## K3Mn2H2F5 (space group Immm, no. 71)
hybrid DFT (HSE06) results
calculated E_g: 4.7 eV

## Ni4GeO6 (space group Pmma, no. 51)
hybrid DFT (HSE06) results
calculated E_g: 2.5 eV

## CsGdZnSe3 (space group Cmcm, no. 63)
r2SCAN+rVV10 results
calculated E_g: 2.6 eV

## Ca5Mg4V6O24 (space group Fddd)
hybrid DFT (HSE06) results
calculated E_g: 4.9 eV
experiment: Ca5Mg4V6O24 (garnet, Ia-3d): optical gap = 2.59 eV (powder, diffuse reflectance)

## TlSr7Ag8SiO4(AsO4)7 (space group Cm)
r2SCANh results
calculated E_g: 2.4 eV

## Zn3N2 (space group P-3m1)
hybrid DFT (HSE06) results
calculated E_g: 0.3 eV
experiment: Zn3N2 (Ia-3): optical gap = 1.52 eV (film, direct transition assumed, optical absorption)

## Cs10Mg7Zn3As10 (space group Pmm2, no. 25)
r2SCAN+rVV10 results
calculated E_g: 1.0 eV

## KVO3 (space group Pbcm)
DFT (r2SCAN) results
calculated E_g: 3.4 eV
experiment: band gap = 3.1 eV (powder, 295 K, diffuse reflectance)